DFT results

Lu3Se2SF3 (R32, No. 155); PET-MAD-S 1.6+D3(BJ) (machine-learned potential); bulk modulus: 106 GPa
Ag2B2SeTe3 (C2, No. 5); PBEsol; lowest optical phonon at the zone centre (negative if imaginary): 32.45 cm⁻¹
Ta3Zr3CN2 (P3m1); PBEsol; lowest optical phonon at the zone centre (negative if imaginary): 31.55 cm⁻¹; resistivity from phonons at 300 K (in the basal plane): 83.65 μΩ cm; resistivity from phonons at 300 K (along c): 102.0 μΩ cm; electron-phonon coupling constant λ: 0.692; electrons' mean free path at 300 K: 2.902 nm
δ-Al3Ni2, uniaxial strain ε = -1% along [11-20]; LDA; density of states within about 0.2 eV of the Fermi level: 0.258 states/eV per atom; energy relative to the unstrained cell: 0.949 meV/atom; uniaxial stress, positive in tension: -2.335 GPa
lead zinc sulfide Pb2ZnS3 (Cmcm, No. 63); HSE06; energy of formation: -0.5 eV/atom
calcium bromide CaBr2 (R-3m, No. 166); HSE06+D3(BJ); calculated band gap: 5.8 eV
In3AlNSb3 (Amm2); HSE12s; volume: 28 Å³/atom
PtPd6Ag intermetallic (Fm-3m, No. 225); EAM (force field); longitudinal speed of sound in a polycrystal: 4.400 km/s; transverse speed of sound in a polycrystal: 1.984 km/s; elastic Debye temperature: 270.9 K
TiPdNiAu intermetallic (I-4m2, No. 119); HSE06; calculated band gap: 0.0 eV
sodium strontium lanthanum selenide NaSr2LaSe4 (P2/m, No. 10), (001) in-plane biaxial strain of -1%; r2SCAN; energy relative to the unstrained cell: 1.445 meV/atom; mean in-plane stress, positive in tension: -0.797 GPa
MgCd2STe2 (Cm, No. 8); PET-OMAD-S (machine-learned potential); bulk modulus: 43 GPa
Ge2BiSbSe6 (R3, No. 146); r²SCAN+rVV10; mean electron mass: 0.13 m_e
BaPdO3 (P63mc); SevenNet-0 (machine-learned potential); shear modulus (Hill average): 22.76 GPa; Young's modulus (Hill average): 59.42 GPa; elastic constant C11: 101.3 GPa; elastic constant C12: 41.13 GPa; elastic constant C13: 23.22 GPa; elastic constant C33: 84.88 GPa
Ag2CdSnS4 (Pm), +1.5% uniaxial strain along [100]; r2SCAN; calculated band gap: 0.0 eV
NaCP (Cc); PBEsol; mean electron mass: 0.49 m_e
Y3Ag2Ga intermetallic (P4/mmm, No. 123); HSE06; density of states within about 0.2 eV of the Fermi level: 0.462 states/eV per atom; shear modulus (Hill average): 35.99 GPa; Young's modulus (Hill average): 91.64 GPa; elastic constant C11: 103.4 GPa; elastic constant C12: 46.95 GPa; elastic constant C13: 49.30 GPa
barium vanadium oxide Ba2VO4 (I4/mmm, No. 139); HSE03; net moment: 0.1 μB/atom
Ca4AsTe2Cl (I4/mmm, No. 139); PET-OMAD-S (machine-learned potential); energy of formation: -1.7 eV/atom
B2Cl3I3 (Pm); GW (G₀W₀@HSE06); calculated smallest direct gap: 6.415 eV
Cu2In intermetallic (C2/c, No. 15), (010) in-plane biaxial strain of +2.4%; HSE12s; density of states within about 0.2 eV of the Fermi level: 0.247 states/eV per atom; energy relative to the unstrained cell: 6.898 meV/atom; mean in-plane stress, positive in tension: 3.031 GPa
MgGa2SiSb4 (I-42m, No. 121); HSE06; calculated band gap: 0.9 eV
yttrium lutetium oxide YLuO4 (C2/m, No. 12); r2SCAN; volume: 12 Å³/atom
cesium potassium indium oxide CsKIn2O2 (Cm, No. 8); HSE06; mean electron mass: 0.51 m_e
potassium lithium platinum fluoride KLiPtF6 (P312, No. 149); r2SCAN (remark: doubtful); hole mass (harmonic mean over directions): 7.054 m_e
Tl2BaSn2Te4 (C2/m), -1.5% uniaxial strain along [010]; r2SCAN (remark: without LO-TO splitting); top optical phonon: 148 cm-1
tin germanide SnGe5 (Imm2, No. 44), (010) in-plane biaxial strain of +4.5%; PBEsol; density of states within about 0.2 eV of the Fermi level: 0.079 states/eV per atom; energy relative to the unstrained cell: 37.98 meV/atom; mean in-plane stress, positive in tension: 5.099 GPa
HfTiZr6 (Cmmm); SOGGA; volume: 21 Å³/atom
tetragonal Ru2Ge3, (001) in-plane biaxial strain of +1.5%; PET-OMat-S (machine-learned potential); volume: 16 Å³/atom; vs experimental value: unstrained Ru2Ge3 (P-4c2): volume 14.76 Å³/atom (diffraction)
PbHg3S2Te2 (Amm2, No. 38); WC; calculated band gap: 0.3 eV
NaBC (P63/mmc, No. 194), (0001) in-plane biaxial strain of -1.5%; r2SCAN; lowest optical phonon at the zone centre (negative if imaginary): 163.1 cm⁻¹
Al2P2SeS5 (Cm, No. 8); HSE06+D3(BJ); energy of formation: -0.6 eV/atom
ordered SiSe0.5S1.5 (P21, No. 4); HSE06+D3; mean distance from S to its 2 nearest neighbours: 2.131 Å; mean distance from Se to its 2 nearest neighbours: 2.266 Å